{"compound": "Al6P5As", "space_group": "C222, no. 21", "method": "hybrid DFT (HSE06)", "calculated width of the largest electronic gap close to E_F [eV]": 2.143, "calculated energy gap between occupied and unoccupied states [eV]": 2.143}
{"compound": "Ba-Ni-Ga compound BaNiGa3", "space_group": "I4mm, no. 107", "system": "(100) surface plane, thickness t = 6.6 Å", "method": "DFT-PBEsol", "density of states within about 0.2 eV of the Fermi energy [states/eV per atom]": 0.729}
{"compound": "tavorite FeSO4F", "space_group": "C2/c, no. 15", "system": "Br_O center (site 1 of 2), 1 of 16 replaced", "method": "MGGAC", "remark": "not the ground state", "net spin magnetic moment per cell [μB]": 19, "largest single-site spin moment (m_max) [μB]": 4.220}
{"compound": "In-Sn compound In3Sn", "space_group": "I4/mmm, no. 139", "system": "(100) surface plane, thickness t = 7.0 Å", "method": "hybrid DFT (HSE06)", "vacuum work function [eV]": 4.20}
{"compound": "Hf-Zr compound HfZr2", "space_group": "P6/mmm, no. 191", "system": "neutral Zr_Hf center, 36-atom simulation cell", "method": "hybrid DFT (HSE06)", "density of states within about 0.4 eV of the Fermi energy [states/eV per atom]": 0.620}
{"compound": "KTlCl4 (potassium thallium chloride)", "space_group": "I41/a, no. 88", "method": "hybrid DFT (HSE06)", "a-axis lattice constant [angstrom]": 7.019, "cell length c [angstrom]": 15.70, "D_calc [g cm⁻³]": 3.309, "mean nearest-neighbour (NN) spacing [angstrom]": 2.580, "shortest interatomic distance [angstrom]": 2.446, "experimental value": "a = 6.892, c = 15.327 Å (diffraction)"}
{"compound": "Ti5NbC3", "space_group": "C2/m", "system": "Hf substituting for Ti (site 2 of 4), 1 in 20", "method": "r2SCAN+SOC", "remark": "doubtful: it includes the strain energy of another functional's geometry", "substitution energy E_sub [eV]": 0.24}
{"compound": "Cs3FeBr5 (cesium iron bromide)", "space_group": "I4/mcm, no. 140", "system": "Te_Br center (next to 1 Fe), 1 of 20 replaced", "method": "B3LYP", "calculated width of the largest electronic gap close to E_F [eV]": 2.688, "calculated energy gap between occupied and unoccupied states [eV]": 2.688, "net spin magnetic moment per cell [μB]": 17, "largest single-site spin moment (m_max) [μB]": 3.693}